TM run on Sr3Ga3Ge2TaO14 (P321), +3% biaxial strain parallel to (0001) finished: calculated minimum direct band gap = 3.550 eV
r2SCAN+D3(BJ) run on InSe (indium monoselenide) (C2/m) (remark: doubtful: it relaxed to a cell whose proportions differ from the given one's by over 8%) finished: calculated minimum direct band gap = 1.628 eV; vs observed: InSe (hexagonal layered): smallest direct gap 1.4 eV
GW (G0W0@r2SCAN) run on C4H16Cl6N2Pt (Immm), -1.6% uniaxial strain along [100] finished: calculated minimum direct band gap = 5.005 eV
M06-SX run on MgZn3SeTe3 (P3m1) finished: calculated minimum direct band gap = 1.732 eV, harmonic mean of the directional hole effective masses = 0.304 m₀
BEEF-vdW run on C16H22Br6F2N2Sn (P-1) finished: calculated minimum direct band gap = 1.926 eV; vs observed: optical gap 2.58 eV
LAK run on spinel silicon nitride, uniaxial strain ε = +1.6% along [110] finished: calculated minimum direct band gap = 4.178 eV; vs observed: unstrained Si3N4 (Fd-3m): band gap 4.85 eV (powder, soft X-ray emission and absorption)
DFT-HSE06 run on InN (F-43m), +4.5% shear strain between [110] and [001] finished: calculated minimum direct band gap = 0.428 eV, energy relative to the unstrained structure = 9.637 meV per atom, stress in shear = 4.298 GPa; vs observed: unstrained InN (zincblende, F-43m): band gap 0.61 eV (direct)
HSE06+D3(BJ) run on IrSeBr (Pmmn) finished: calculated minimum direct band gap = 0.623 eV, harmonic mean of the directional hole effective masses = 0.246 m₀
DFT-HSE06 run on TlLuTe2 (P6_3/mmc), with the lattice vectors of CsLuTe2 finished: calculated minimum direct band gap = 2.682 eV, Voigt–Reuss–Hill shear modulus = 11.09 GPa, Hill-averaged Young's modulus = 27.34 GPa, elastic tensor component C11 = 42.23 GPa, elastic tensor component C12 = 9.59 GPa, elastic tensor component C13 = 4.07 GPa
M08-HX run on Ba2PbUO6 (Fm-3m) finished: calculated minimum direct band gap = 5.564 eV
DFT-HSE06 run on 2H-tungsten diselenide, +1.12% shear, axes [11-20] and [1-100] finished: calculated minimum direct band gap = 1.929 eV; vs observed: unstrained WSe2 (P63/mmc): smallest direct gap 1.62 eV (spectroscopic ellipsometry)
DFT-HSE06 run on Cd3ZnS2Te2 (P3m1) finished: calculated minimum direct band gap = 1.050 eV
rev-vdW-DF2 run on Sn3O4 (tritin tetroxide) (P2_1/c) finished: calculated minimum direct band gap = 2.315 eV
BLYP run on Tl2ZnF4 (I4/mmm) finished: calculated minimum direct band gap = 3.921 eV
evGW@r2SCAN run on S (sulfur) (P3_221), (11-20)-plane biaxial strain: +4.5%, cell clamped out of plane finished: calculated minimum direct band gap = 4.435 eV
DFT-HSE06 run on Rb2K2CdBi2 (R-3m), +2% biaxial strain parallel to (10-10) finished: calculated minimum direct band gap = 0.842 eV
DFT-HSE06 run on SrCa2Ga4O9 (R32), on the lattice of SrCa2In4O9 finished: calculated minimum direct band gap = 2.614 eV
LDA+U run on Ba2Cu2ZnO2S2 (I4/mmm), with the lattice vectors of Sr2Cu2ZnO2S2 finished: calculated minimum direct band gap = 1.759 eV
LC-ωPBE run on Sr2ZnPAs (Cmc2_1) finished: calculated minimum direct band gap = 5.819 eV
DFT-r2SCAN run on CsKMgPb (Amm2) (remark: doubtful: the gap is so narrow that the bands may be crossed or inverted) finished: calculated minimum direct band gap = 0.254 eV
rVV10 run on CAl4Br6O (R3m), with the lattice vectors of CAl4Cl6O finished: calculated minimum direct band gap = 2.166 eV
LAK run on Ag2AsOF5 (Imm2), (001)-plane biaxial strain: +2%, cell clamped out of plane finished: calculated minimum direct band gap = 1.860 eV
HSE12s run on ordered W0.5Mo0.5S2 (P-6m2) finished: calculated minimum direct band gap = 1.816 eV; vs observed: W0.5Mo0.5S2 (alloy, 2H, P63/mmc): smallest direct gap 1.94 eV (80 K, reflectance spectroscopy)
vdW-DF-C09 run on Hf2TiS4Se2 (Cm), +0.5% biaxial strain parallel to (001) finished: calculated minimum direct band gap = 0.374 eV